| crystal | symmetry | case | theory | remark | result | experiment |
|---|---|---|---|---|---|---|
| NaCuS | P-6m2, hexagonal | - | r2SCAN | - | formation energy from the elements -0.80 eV atom⁻¹ | - |
| Cs3AuIBr | Imm2, orthorhombic | - | r2SCAN | - | average volume per atom 52.2 Å³/atom | - |
| Ir3PtGe4 | P4/mmm, tetragonal | - | PBEsol | - | calculated bandgap 0.00 eV | - |
| PbCd2Te3 | Imm2, orthorhombic | - | MACE-MPA-0 (machine-learned potential) | - | lowest optical phonon frequency at Γ (imaginary shown as negative) 23.41 cm-1 | - |
| ZnAg | I41/amd | - | PBEsol+D3(BJ) | - | average volume per atom 14.6 Å³/atom | ZnAg (Pm-3m): volume 15.72 Å³/atom (diffraction) |
| CsNCO | R3m | - | r2SCAN | doubtful | directionally averaged hole effective mass (harmonic mean) 3.052 m0 | - |
| Ag3Sc2InSe6 | C2/m, monoclinic | - | rVV10 | doubtful: it includes the strain energy of another functional's geometry | ΔH_mix relative to AgScSe2 (R-3m) and AgInSe2 (R-3m) 16.92 meV per atom | - |
| orthorhombic SrCuO2 | - | -2% biaxial strain in the (010) plane | HSE06 | doubtful: a missing or small moment may come from starting with too little spin, or none | calculated bandgap 0.00 eV | unstrained SrCuO2 (Cmcm): band gap 1.42 eV (single crystal, 300 K, polarized absorption) |
| Ba2AuP | R-3m, rhombohedral | - | r2SCAN | - | cell parameter a 4.705 Å; cell length c 22.98 Å; density 5.683 g/cc; mean NN distance 3.262 Å | - |
| dilithium oxide (Li2O) | P42/mnm, tetragonal | +3% biaxial strain in the (001) plane, other dimensions held | HSE06 | - | calculated lowest direct bandgap 4.745 eV | - |
| ordered Mg0.75Zn0.25O | Pm-3m, cubic | at 5 GPa | rigid-ion Morse (force field) | - | average volume per atom 9.2 Å³/atom | - |
| Nb2RuCo | P4/mmm | - | PBEsol+DMFT | - | long-time d-shell moment in the paramagnet (maximum over sites) 0.438 Bohr magnetons; max. instantaneous d moment 1.737 Bohr magnetons; quasiparticle mass enhancement factor m*/mb 1.371 | - |
| ordered Ta0.5Nb0.5Pd | P4/mmm, tetragonal | - | HSE06 | doubtful | ⟨vF⟩ 5.391 10⁵ m/s | - |
| BaTe3 | P-421m | - | PBEsol | - | density 6.554 g/cc; mean NN distance 3.124 Å; cell parameter a 7.879 Å; cell length c 4.246 Å; average distance from the Te site to its first coordination shell 2.980 Å | a = 7.915, c = 4.43 Å |
| C5Sn3 | R3m, rhombohedral | - | r2SCAN | - | average volume per atom 13.9 Å³/atom | - |
| InAl3N3As | R3m, rhombohedral | -0.75% biaxial strain in the (0001) plane | PBEsol | doubtful: the k-mesh, or the interpolation on it, may be too coarse; without LO-TO splitting | top zone-centre optical mode 751 cm-1 | - |
| LiCo2Si | Fm-3m | - | HSE06 | without LO-TO splitting | top zone-centre optical mode 565 cm-1 | - |
| Ga2SeS4 | C2/m, monoclinic | - | rMGGAC | - | directionally averaged hole effective mass (harmonic mean) 0.869 m0 | - |
| Li2Al | Cmcm, orthorhombic | on the lattice of Li2Ga | HSE06 | without LO-TO splitting | top zone-centre optical mode 443 cm-1 | - |
| NbVFe | Imma | -2.4% biaxial strain in the (010) plane | HSE06 | without LO-TO splitting | top zone-centre optical mode 444 cm-1 | - |
| Y2AgSi | Amm2 | - | PBEsol | - | calculated bandgap 0.00 eV | - |
| ZrAg2In | P4mm | - | r2SCAN | - | cell parameter a 3.193 Å; cell length c 7.713 Å; density 8.907 g/cc; mean NN distance 2.915 Å | - |
| NiAgCu2 | P2/m | - | HSE06 | - | near-Fermi-level density of states (DOS, window half-width ≈ 0.2 eV) 0.306 states/eV per atom; ⟨vF⟩ 8.106 10⁵ m/s | - |
| MoPt2-type VPt2 | - | - | SG4 | - | average volume per atom 14.1 Å³/atom | volume 14.39 Å³/atom (diffraction) |